SevenNet-l3i5 (machine-learned potential) predicts that SrMgAgSn2 [I-4m2] ([001] axis strained uniaxially by -1.5%) has a volume of 27 Å³/atom. GGA-PBEsol gives ordered Ba1.5Sr1.5OSe2 [C2] a ΔH_f of -2.1 eV/atom. r²SCAN predicts that ordered Zr0.5Ti0.5Zn5 [C2/m] has a density of states within about 0.4 eV of the Fermi energy of 0.396 states/eV per atom, a Γ-point frequency of the computational cell's topmost phonon branch of 253.8 cm^-1 and an alloy formation enthalpy from the Cmmm parent compounds ZrZn5 and TiZn5 of 6.717 meV/atom. r2SCAN+D3(BJ) gives LiH4WNS4 [I-4] a minimum optical phonon frequency ω_min at the Γ point (imaginary modes negative) of -171.5 cm^-1. DFT-LDA gives ZnBiBr [Cmcm] a volume of 30 Å³/atom. r2SCAN+D4 predicts that KBaSF [P4/nmm] has a minimum optical phonon frequency ω_min at the Γ point (imaginary modes negative) of 49.25 cm^-1, a direction-averaged optical dielectric constant of 3.404, a long-wavelength refractive index n_∞ averaged over polarisation directions of 1.845 and a birefringence Δn (n_e − n_o) of -0.063. HSE predicts that LiO [C2/m] has a calculated lowest direct bandgap of 5.151 eV. When LiO (P63/mmc) is measured, the optical gap is 3.0 eV (powder, 295 K, UV/Vis diffuse reflectance). HSE gives La2PtSe [R-3m] a density of states within about 0.2 eV of the Fermi energy of 0.440 states/eV per atom. PBEsol0 gives cubic titanium disulfide [Fd-3m] ((110) plane strained biaxially by -0.75%) a volume of 19 Å³/atom. In experiments on unstrained TiS2 (C2/m), the volume is 39.12 Å³/atom (diffraction). PET-OMat-S (machine-learned potential) gives VCo2Zn [P4/mmm] (remark: without LO-TO splitting) a top zone-centre optical mode of 273 cm^-1. r²SCAN predicts that LaLuO3 [Pnma] (+2% biaxial strain in the (001) plane) has a volume of 15 Å³/atom. vdW-DF2 gives TiAgCuSn [F-43m] a ΔH_f of 0.2 eV/atom. GLLB-SC predicts that strontium arsenide [P-3m1] has a harmonic average of the effective mass of holes over crystal directions of 0.409 m0. GGA-PBEsol predicts that LuScAu2O6 [P2/m] ((100) plane strained biaxially by +1.5%) (remark: without LO-TO splitting) has a top zone-centre optical mode of 745 cm^-1. PBEsol+D3(BJ) predicts that strontium thioaluminate [I422] ((110)-plane biaxial strain: +1.6%, cell clamped out of plane) has a strain energy per atom of 4.378 meV/atom and a half-trace of the in-plane stress tensor (compression negative) of 1.913 GPa. rMS-RPBEl gives ordered Sr0.5Ca1.5Mg3Ga [R3m] a volume of 28 Å³/atom. EAM (force field) gives L12 PtPd3 [Pm-3m] a minimum optical phonon frequency ω_min at the Γ point (imaginary modes negative) of 121.3 cm^-1. DFT-LDA predicts that LiNbPtZn [F-43m] has an electron band mass of 0.20 m0. DFT-LDA gives YSc2InN4 [P4/mmm] a volume of 12 Å³/atom. SCAN predicts that MnTaGaC [P-3m1] (remark: doubtful: it includes the strain energy of another functional's geometry) has a ΔH_f of -0.3 eV/atom. MACE-MPA-0 (machine-learned potential) predicts that dicobalt carbide [Pnnm] ([100] axis strained uniaxially by -2.4%) has a strain energy per atom of 2.635 meV/atom and a σ_uniaxial (tensile > 0) of -3.894 GPa. MACE-MPA-0 (machine-learned potential) predicts that ordered Sr2SnTe0.5Se2.5 [C2/m] (remark: without LO-TO splitting) has a top zone-centre optical mode of 180 cm^-1. HSE predicts that Cs2ThBr5I [I4mm] ([100] axis strained uniaxially by +1.6%) has a length of lattice vector c of 11.69 angstrom, a density of 4.259 g cm⁻³, a mean NN distance of 3.139 angstrom, a smallest first-neighbour distance of cesium of 4.095 angstrom, a maximum distance from Cs to its first-shell neighbors of 4.174 angstrom and a mean transverse strain ε_trans of -0.399 %. GGA-PBEsol gives TiNbAl [P63/mmc] (applied [11-20]–[1-100] shear of +3.6%) (remark: without LO-TO splitting) a top zone-centre optical mode of 361 cm^-1. HSE gives Mg2Cd2Zn2Se5S [C2] (remark: doubtful: it includes the strain energy of another functional's geometry) an alloy formation enthalpy from the Imm2 parent compounds MgCdZnS3 and MgCdZnSe3 of 0.095 meV/atom. r²SCAN gives ordered Hf0.5Ti0.5O2 [C2/m] (remark: without LO-TO splitting) a top zone-centre optical mode of 817 cm^-1. DFT-LDA gives NbZrW [Imma] (on the lattice of NbVW) a density of states within about 0.2 eV of the Fermi energy of 0.772 states/eV per atom. DFT-LDA gives ZrMoP [P-62m] a volume of 15 Å³/atom. r²SCAN predicts that TlLiMg3O4 [Cm] has a calculated bandgap energy of 3.3 eV. r²SCAN gives ordered Mg0.75Hg0.25Se [Pm-3m] a density of states within about 0.4 eV of the Fermi energy of 0.102 states/eV per atom, a Γ-point frequency of the computational cell's topmost phonon branch of 189.2 cm^-1 and an alloy formation enthalpy from the Fm-3m parent compounds MgSe and HgSe of 32.61 meV/atom. LAK gives Nb2CuCS2 [P3m1] (pressure: 10 GPa) a density of states within about 0.2 eV of the Fermi energy of 0.232 states/eV per atom. r²SCAN predicts that L21 MnCo2Si ((001) plane strained biaxially by +1%) has a net magnetization of 1.2 μB per atom. In experiments on unstrained MnCo2Si (full-Heusler, Fm-3m), the saturation moment per atom is 1.27 μB (bulk).